Calculated properties

With HSE06, we obtain for Mn₂Cd₅Ga (space group Pbam) a magnetic moment of 1.05 μB per atom.

Calculations on CrSI (space group Pmmn) with HSE06 yield a magnetic moment of 1.00 μB per atom.

Calculations on Sr3RuFe2O9 (space group P-3m1) (+1% biaxial strain in the (11-20) plane) with GAM yield a magnetic moment of 0.76 μB per atom.

Calculations on CuS₂O₇ (space group P-1) (on the lattice of CdS2O7) with r2SCAN yield a magnetic moment of 0.10 μB per atom.

Calculations on Ba₂PrRuO₆ (space group P4/mmm) (+3% uniaxial strain along [100]) with HLE17 (remark: doubtful) yield a magnetic moment of 0.13 μB per atom.

With LDA (VWN), we obtain for gupeiite (triiron silicide) a magnetic moment of 1.08 μB per atom. In experiments on it, the saturation moment per atom is 1.27 μB (D0_3, 6.5 K, bulk, prepared at 800 C).

Calculations on TiCr₂S₆ (space group C2/m) (-0.75% uniaxial strain along [010]) with rVV10 yield a magnetic moment of 0.48 μB per atom.

Calculations on CrSbF₆ (space group R-3) (on the lattice of MoSbF6) with r2SCAN yield a magnetic moment of 0.38 μB per atom.

Calculations on CoTl₂ (space group Fddd) with r2SCAN yield a magnetic moment of 0.55 μB per atom.

With HSE06, we obtain for GdCuO2 (space group P63/mmc) a magnetic moment of 1.75 μB per atom.

With optPBE-vdW, we obtain for CoAu₃In₃Sn (space group Pmm2) (spins alternating (010) planes) a magnetic moment of 0.00 μB per atom.

With N12, we obtain for ErNiSb (space group F-43m) (on the lattice of ErNiBi) a magnetic moment of 0.90 μB per atom.

With PBEsol, we obtain for CdMnOS (space group Pmmn) (spins 90° spiral) a magnetic moment of 0.00 μB per atom.

With r2SCAN, we obtain for Co7Pt (space group P-6m2) a magnetic moment of 1.63 μB per atom.

With PBEsol, we obtain for Mn2C (space group Pnnm) a magnetic moment of 0.98 μB per atom.

Calculations on Ru4Rh3Co (space group Pm) (+0.8% biaxial strain in the (001) plane) with r2SCAN yield a magnetic moment of 0.31 μB per atom.

Calculations on Rh₄NiCu₅ (space group P3m1) (on the lattice of Co4NiCu5) with HSE06 yield a magnetic moment of 0.15 μB per atom.

With MS0, we obtain for MnAuZn₆ (space group P4/mmm) (spins alternating (110) planes) a magnetic moment of 0.00 μB per atom.

With optB88-vdW+U+SOC, we obtain for Gd2AgZn (space group P4/mmm) (+2% biaxial strain in the (001) plane) a magnetic moment of 3.70 μB per atom.

With vdW-DF-cx, we obtain for Sr3NiN2O (space group P4/mmm) (+1.5% biaxial strain in the (001) plane) a magnetic moment of 0.00 μB per atom.

With WC, we obtain for H₄FeO₂Br₂ (space group C2/m) (spins up-down-up-down) a magnetic moment of 0.00 μB per atom.

With PBEsol+SOC, we obtain for Sc₂Co₉Ga (space group P4/mmm) a magnetic moment of 0.92 μB per atom.

Calculations on L21 NbCo₂Al (-1% uniaxial strain along [001]) with LDA+SOC yield a magnetic moment of 0.42 μB per atom. Measurements on unstrained NbCo2Al (Fm-3m) find a saturation moment per atom of 0.3375 μB.

With WC, we obtain for SrCoPdO₆ (space group P-31m) (+2% uniaxial strain along [0001]) (remark: doubtful: a missing or small moment may come from starting with too little spin, or none) a magnetic moment of 0.22 μB per atom.